With revPBE+D3(BJ), we obtain for Cd<sub>2</sub>MgSeTe<sub>2</sub> in P3m1 a cell volume per atom of 31.3 Å³ per atom.
Calculations on In<sub>2</sub>AlAsSb<sub>2</sub> in Pm ((010) biaxial strain, ε = +1%) with PBE yield a cell volume per atom of 32.4 Å³ per atom.
With GFN1-xTB (tight binding), we obtain for TaSi<sub>4</sub>C<sub>5</sub> in R3m a cell volume per atom of 11.8 Å³ per atom.
With PET-MAD-S 1.6 (machine-learned potential), we obtain for AlN in Fm-3m (at 3 GPa) a cell volume per atom of 8.1 Å³ per atom. In the lab, AlN (P63mc) at ambient pressure shows a volume of 10.43 Å³/atom (diffraction).
Calculations on AlBN2 in Pmm2 with vdW-DF yield a cell volume per atom of 12.4 Å³ per atom.
With PBEsol, we obtain for Pb<sub>3</sub>HfNb<sub>2</sub>O<sub>9</sub> in Cmmm ((001) biaxial strain, ε = -1.2%) a cell volume per atom of 13.2 Å³ per atom.
With PBEsol, we obtain for niobium nitride in P6<sub>3</sub>mc a cell volume per atom of 12.9 Å³ per atom. When NbN (Fm-3m) is measured, the volume is 10.50 Å³/atom (diffraction).
Calculations on Hf3SnO8 in Cmmm with PET-OMat-S (machine-learned potential) yield a cell volume per atom of 11.0 Å³ per atom.
Calculations on perovskite cesium calcium fluoride with PBEsol yield a cell volume per atom of 18.1 Å³ per atom.
Calculations on W<sub>3</sub>MoS<sub>3</sub>Se<sub>5</sub> in P3m1 ((0001) biaxial strain, ε = -2.4%) with PBE+D3(BJ) yield a cell volume per atom of 18.1 Å³ per atom.
Calculations on silicon carbide in Ama2 with PET-MAD-S 1.6 (machine-learned potential) yield a cell volume per atom of 11.2 Å³ per atom. Experiment gives SiC (27-layer polytype, R3m) a volume of 10.34 Å³/atom (diffraction).
Calculations on MgCd<sub>5</sub>S<sub>3</sub>Se<sub>3</sub> in P3m1 with PBE yield a cell volume per atom of 27.4 Å³ per atom.
With r2SCAN+D3(BJ), we obtain for BiSbTe<sub>3</sub> in R3m a cell volume per atom of 33.7 Å³ per atom.
Calculations on Co<sub>3</sub>Mn<sub>2</sub>S<sub>2</sub> in R-3m ((0001) biaxial strain, ε = -1.5%) with PBEsol yield a cell volume per atom of 12.2 Å³ per atom.
With PBEsol, we obtain for VGa<sub>3</sub> in Pm-3n (remark: not the ground state; doubtful) a cell volume per atom of 15.7 Å³ per atom.
With PBE+D3(BJ), we obtain for W<sub>4</sub>SeTe<sub>7</sub> in Pm ((001) biaxial strain, ε = -1.5%) a cell volume per atom of 23.9 Å³ per atom.